DFT results

Within PBEsol, Nb<sub>2</sub>Mo<sub>2</sub>AgCu<sub>3</sub> in P4mm (under biaxial strain of -0.8% in the (001) plane) is found to have a volume of 15 Å³ per atom. VPd<sub>2</sub> in Immm (under biaxial strain of -2% in the (010) plane) was studied in PET-MAD-S 1.6 (machine-learned potential), where its volume equals 14 Å³ per atom. Measurements on unstrained VPd2 (Immm) find a volume of 14.18 Å³/atom (diffraction). BaAg<sub>2</sub>Ga<sub>3</sub> in P6/mmm was studied in r2SCAN, where its volume equals 21 Å³ per atom. Within PET-MAD-S 1.6 (machine-learned potential), Mg<sub>2</sub>Zn<sub>4</sub>SSe<sub>5</sub> in Cm is found to have a volume of 23 Å³ per atom. Rb<sub>2</sub>Ag<sub>2</sub>ZrSe<sub>4</sub> in C222 (at 1 GPa) was studied in HSE06, where its volume equals 30 Å³ per atom. Ta8Zn in I4/mmm was studied in r2SCAN, where its volume equals 18 Å³ per atom. Within r2SCAN, NpAsTe in P4/nmm is found to have a volume of 26 Å³ per atom. LaNi<sub>4</sub>Al<sub>3</sub> in R-3m was studied in PET-OMat-S (machine-learned potential), where its volume equals 15 Å³ per atom. Within PBEsol, SrPtSbAs in Cm is found to have a volume of 24 Å³ per atom. Within r2SCAN, Sr2CaGa2As4 in C2/m is found to have a volume of 25 Å³ per atom. Fe<sub>2</sub>In<sub>3</sub> in P-3m1 was studied in PBEsol, where its volume equals 18 Å³ per atom. Within PBEsol+D3, Al<sub>2</sub>NP in R3m is found to have a volume of 15 Å³ per atom. Within r2SCAN+rVV10, In<sub>4</sub>Al<sub>2</sub>N<sub>3</sub>Sb<sub>3</sub> in P3m1 (at 1 GPa) is found to have a volume of 20 Å³ per atom. Within r2SCAN, Cu<sub>4</sub>P<sub>3</sub>S<sub>4</sub> in P-1 is found to have a volume of 18 Å³ per atom. Within r2SCAN, Ga<sub>2</sub>AlAs<sub>3</sub> in Cmc2<sub>1</sub> (Cmc21 chemical order, 44% hetero-pairs) is found to have a volume of 23 Å³ per atom. SrAu<sub>5</sub>Zn in I-4m2 (at 10 GPa) was studied in PBEsol, where its volume equals 18 Å³ per atom. Within rev-vdW-DF2, ZrNbSnS<sub>6</sub> in Cm is found to have a volume of 22 Å³ per atom. Within PET-OMat-S (machine-learned potential), BaSb3 in P21/c (at 4 GPa) is found to have a volume of 31 Å³ per atom. Within HSE06, CsRb<sub>3</sub>P<sub>2</sub>I<sub>10</sub> in Pmm2 is found to have a volume of 47 Å³ per atom. Within SevenNet-l3i5 (machine-learned potential), Sc<sub>8</sub>C<sub>2</sub>N<sub>2</sub>Se<sub>3</sub>S in C2/m (under biaxial strain of -4.5% in the (001) plane) is found to have a volume of 15 Å³ per atom. Within SevenNet-0 (machine-learned potential), Cu2SnSeTe2 in Cmc21 is found to have a volume of 28 Å³ per atom. Within PBEsol, B8 MgTe (uniaxial [11-20] strain of -1%) is found to have a volume of 26 Å³ per atom. In the lab, unstrained MgTe (P63mc) shows a volume of 32.42 Å³/atom (diffraction). CrAu<sub>3</sub> in Pm-3m (parallel spins) was studied in PBEsol, where its volume equals 17 Å³ per atom. SnH3Br in Pmn21 was studied in rev-vdW-DF2, where its volume equals 19 Å³ per atom. CaTiN<sub>2</sub> in I4<sub>1</sub>/amd was studied in PET-OMAD-S (machine-learned potential), where its volume equals 11 Å³ per atom. In experiments on CaTiN2 (Pmmn), the volume is 13.41 Å³/atom (293 K, diffraction). YAlO3 in Pnma (-0.5% biaxial strain in the (001) plane) was studied in PET-MAD-S 1.6 (machine-learned potential), where its volume equals 10 Å³ per atom. As measured, unstrained YAlO3 (P63/mmc) has a volume of 12.34 Å³/atom (diffraction). Within r2SCAN+rVV10, V<sub>4</sub>Nb<sub>2</sub>MoWSe<sub>16</sub> in Amm2 is found to have a volume of 21 Å³ per atom. Ti<sub>3</sub>AlN in Pm-3m was studied in MACE-MPA-0 (machine-learned potential), where its volume equals 14 Å³ per atom. Al2PSb in P1 was studied in PBEsol, where its volume equals 25 Å³ per atom. Within TM, Y<sub>2</sub>SiSe in R-3m is found to have a volume of 24 Å³ per atom. Hf<sub>3</sub>Ta<sub>2</sub>AlC<sub>2</sub> in P3m1 was studied in PBEsol, where its volume equals 16 Å³ per atom. Within MACE-MPA-0 (machine-learned potential), BaRh<sub>3</sub>Cu<sub>2</sub> in P6/mmm is found to have a volume of 18 Å³ per atom.